rev-vdW-DF2 predicts that a freestanding sheet of 2H-WTe$_2$ in P6$_3$/mmc (4-layer) has a calculated lowest direct band-gap energy E$_{dir}$ of 1.004 eV. PBEsol+D3(BJ) gives In$_2$AlPAs$_2$(010) surface in Cm (8.4 Å thick) a calculated lowest direct band-gap energy E$_{dir}$ of 1.303 eV. HSE06@PBE predicts that the (10-10) surface of Cs5RbCl6 in P-3m1 (4.2 Å film) has a calculated lowest direct band-gap energy E$_{dir}$ of 4.785 eV. HSE06@PBE gives a freestanding sheet of Ge$_2$BiSb$_3$Te$_8$ in Pm (1 ML) a calculated lowest direct band-gap energy E$_{dir}$ of 0.904 eV. PBE predicts that LaSO(110) surface in Cmce (10.7 Å thick) has a calculated lowest direct band-gap energy E$_{dir}$ of 1.969 eV. In experiments on Rh2O3 (III, Pbca), the band gap is 1.2 eV. PBEsol0 gives Rh$_2$O$_3$ in R-3c a calculated lowest direct band-gap energy E$_{dir}$ of 3.379 eV. Experimentally, bulk LiCl (Fm-3m) has a band gap of 9.33 eV. LDA predicts that the (001) surface of rock-salt LiCl in Fm-3m (15.4 Å film) has a calculated lowest direct band-gap energy E$_{dir}$ of 5.954 eV. PBE gives SiSe$_2$(110) surface in I-42d (12.1 Å thick) a calculated lowest direct band-gap energy E$_{dir}$ of 1.983 eV. In the lab, bulk AlP (F-43m) shows a smallest direct gap of 3.6 eV (298 K, at zone centre). HSE06 predicts that zinc-blende AlP(110) surface (9.7 Å thick) has a calculated lowest direct band-gap energy E$_{dir}$ of 2.020 eV. r²SCAN gives ordered Ge$_{0.5}$Si$_{0.5}$O$_2$(010) surface in P2$_1$/c (8.7 Å thick) a calculated lowest direct band-gap energy E$_{dir}$ of 3.409 eV. In the lab, CaMoO4 (I41/a) shows a band gap of 4.5 eV (tetragonal scheelite, single crystal, optical absorption). PBE predicts that powellite (CaMoO$_4$) has a calculated lowest direct band-gap energy E$_{dir}$ of 3.383 eV. HSE06 predicts that GaAl$_3$P$_3$As(11-20) surface in R3m (3.9 Å thick) has a calculated lowest direct band-gap energy E$_{dir}$ of 2.989 eV. PBE+D4 gives a (100)-oriented film of MgZn$_2$Te$_3$ (approx. thickness: 11 Å, orientation: {110} (parent cubic basis)) a calculated lowest direct band-gap energy E$_{dir}$ of 2.010 eV. In the lab, NaBiS2 (alloy, Fm-3m) shows a band gap of 1.4 eV (nanostructure, optical absorption). HSE06@PBE predicts that NaBiS$_2$(11-20) surface in R-3m (6.0 Å thick) has a calculated lowest direct band-gap energy E$_{dir}$ of 1.012 eV. r²SCAN predicts that YSc$_3$InN$_5$(110) surface in I4mm (6.9 Å thick) has a calculated lowest direct band-gap energy E$_{dir}$ of 1.232 eV. GLLB-SC predicts that ordered Cd$_{0.5}$Hg$_{0.5}$S(100) surface in Pmn2$_1$ (8.5 Å thick) has a calculated lowest direct band-gap energy E$_{dir}$ of 2.619 eV. r2SCAN+D3(BJ) predicts that the (11-20) surface of ScY2AlO6 in P-6m2 (5.3 Å film) has a calculated lowest direct band-gap energy E$_{dir}$ of 3.494 eV. In the lab, ZnSe0.5Te0.5 (alloy, F-43m) shows a band gap of 2.12 eV. PBEsol predicts that ordered ZnSe$_{0.5}$Te$_{0.5}$ in P3m1 has a calculated lowest direct band-gap energy E$_{dir}$ of 0.468 eV. Experiment gives bulk PbS (rocksalt, Fm-3m) a smallest direct gap of 0.41 eV (300 K). PBEsol gives a (001)-oriented surface of galena (PbS) (9.0 Å thick) a calculated lowest direct band-gap energy E$_{dir}$ of 0.913 eV. rev-vdW-DF2 predicts that ZrSeS$_2$ in Pm has a calculated lowest direct band-gap energy E$_{dir}$ of 0.852 eV. PBE predicts that W$_2$MoS$_5$Se in Cm has a calculated lowest direct band-gap energy E$_{dir}$ of 1.453 eV. PBE0@PBE gives Bi2Sb2Se3Te3 in Cm a calculated lowest direct band-gap energy E$_{dir}$ of 0.744 eV. HSE06@PBE predicts that Ca$_2$NH(10-10) surface in P-3m1 (12.0 Å thick) has a calculated lowest direct band-gap energy E$_{dir}$ of 1.577 eV. PBE gives CuPt-ordered InP$_{0.5}$As$_{0.5}$(11-20) surface (8.5 Å thick) a calculated lowest direct band-gap energy E$_{dir}$ of 1.087 eV. As measured, bulk SnS2 (P-3m1) has a smallest direct gap of 2.88 eV (optical measurement). LDA (VWN) predicts that a freestanding sheet of 2H-SnS$_2$ (4-layer) has a calculated lowest direct band-gap energy E$_{dir}$ of 1.502 eV. Experiment gives GaP (wurtzite, P63mc) a band gap of 2.13 eV (nanostructure, 4 K). PBE gives wurtzite GaP(10-10) surface in P6$_3$mc (6.7 Å thick) a calculated lowest direct band-gap energy E$_{dir}$ of 1.633 eV. HSE06 predicts that AgInI$_4$ in P2/m has a calculated lowest direct band-gap energy E$_{dir}$ of 1.728 eV. RPBE gives ordered Mg$_{0.8}$Zn$_{0.2}$O(001) surface in Immm (7.5 Å thick) a calculated lowest direct band-gap energy E$_{dir}$ of 1.687 eV. HSE06@PBE predicts that ordered Ge$_{0.25}$Si$_{0.75}$(010) surface in Pmc2$_1$ (H-terminated 20.1 Å slab) has a calculated lowest direct band-gap energy E$_{dir}$ of 1.193 eV. In the lab, bulk HgTe (zincblende, F-43m) shows a band gap of 0.0 eV (298 K, zero-gap, direct). HSE06 predicts that the (11-20) surface of wurtzite HgTe in P63mc (4.6 Å film) has a calculated lowest direct band-gap energy E$_{dir}$ of 2.324 eV. PBE0@PBE gives HfSSe in R3m a calculated lowest direct band-gap energy E$_{dir}$ of 2.571 eV. HSE06@PBE gives TlYS$_2$(11-20) surface in R-3m (5.9 Å thick) a calculated lowest direct band-gap energy E$_{dir}$ of 2.119 eV.